## Hf3PSe3 (space group I4132)
r2SCAN+rVV10 results
ρ: 9.10 g cm⁻³
decomposition energy ΔE_d (compound minus competing phases): -32 meV/atom
cohesive energy of the solid: 6.03 eV per atom

## TiTa (space group P21/m)
DFT-r2SCAN results
atomic volume: 18 Å^3/atom

## BiMg2O4 (space group Fd-3m), (311) surface
DFT-r2SCAN results
ionisation energy: 4.7 eV

## Ca2MnO4 (space group I4/mmm), gap: own, wavelength: 248, period: 100, width: 30, height: 150
Meep, on r2SCAN with the gap of VASP's r2SCAN results
ER of the wire-grid polarizer (WGP) at 248 nm: 11.6 dB
wire grid polarizer transmission (248 nm): 59 %

## In4SbTe3 (space group No. 139)
DFT-r2SCAN results
magnetic moment: 0.0 μB per atom

## GaAl7O12 (space group No. 148)
BSE on r2SCAN results
linear dichroism in O K-edge XAS: 0.98 Mb
BSE core-exciton binding energy of the first O K-edge peak: -1.9 eV

## Na5Pd2Tl5 (space group No. 12)
DFT-r2SCAN results
bulk elastic modulus: 28 GPa

## Na2Al2(PO4)2(SO4) (space group No. 9)
r2SCAN+rVV10 results
atomic volume: 11 Å^3/atom

## Fe2Ga3Ge (space group Fd-3m)
DFT-r2SCAN results
ΔH_f: 0.1 eV per atom

## RbCuHfSe3 (space group No. 11)
DFT-HSE06 results
calculated bandgap: 1.2 eV
lab value: RbCuHfSe3 (Cmcm): band gap 1.2 eV (powder, diffuse reflectance)

## Mg3CdS4 (space group No. 215)
Boltzmann equation in r2SCAN results
fractional contribution of intermode tunnelling to κ_ph at T = 300 K from the phonon Boltzmann equation in r2SCAN: 1.83 %
κ_L,max/κ_L,min at 300 K (r2SCAN, BTE): 1.00
lowest directional κ_L at 300 K (r2SCAN): 12.7 W/(m K)
r2SCAN Boltzmann-equation mean phonon linewidth relative to frequency at 300 K: 0.94 %
Tr(κ_L)/3 at 300 K from DFT (r2SCAN) and the Boltzmann transport equation: 12.69 W/(m K)

## HfTiN(01-13) surface (space group No. 156)
DFT-PBEsol results
surface energy σ: 2.3 J m⁻²

## Zr2NiAl3 (space group No. 166)
DFT-r2SCAN results
G-modulus: 95 GPa
elastic modulus: 230 GPa

## HoAlO3 (space group Pnma)
DFT-HSE06 results
remark: 4f levels left out
calculated E_g^dir: 7.64 eV
calculated fundamental gap including spin–orbit effects: 7.56 eV

## Al4SiC4(101) surface (space group No. 62)
DFT-r2SCAN results
surface energy σ: 2.1 J m⁻²

## Ca2Ta2O7 (space group Fd-3m), (100) surface
DFT-r2SCAN results
surface energy σ: 1.7 J m⁻²

## Ga2Ge2S5 (space group No. 33)
DFT-r2SCAN results
bulk elastic modulus: 31 GPa

## Pr2AgSi3 (space group No. 44)
DFT-r2SCAN results
median-to-maximum ratio of the plasma frequencies along the three principal axes: 0.85
flat-surface solar absorptance: 48 %
daylight transmittance at a film thickness of 10 nm: 27 %
plasmonic figure of merit −ε′/ε″ at 300 nm: 0.096
reflectivity R(λ = 300 nm): 48 %
ΔR between polarizations at 300 nm: 10 points

## KLaSe2 (space group No. 166)
DFT-r2SCAN results
electronic contribution to the dielectric constant from r2SCAN: 4.80

## ScPdZn (space group No. 63)
DFT-r2SCAN results
magnetic moment: 0.0 μB per atom

## Zr2AlN(10-11) surface (space group No. 194)
DFT-r2SCAN results
workfunction: 3.9 eV

## V3Mn4Al (space group No. 229)
r2SCAN+rVV10 results
G-modulus: 85 GPa
elastic modulus: 201 GPa

## Hg2ZnTe3 (space group Cc), (22-1) surface
r2SCAN+rVV10 results
surface energy σ: 0.4 J m⁻²

## NaGeTaO5 (space group C2/c)
DFT-r2SCAN results
electronic contribution to the dielectric constant from r2SCAN: 3.73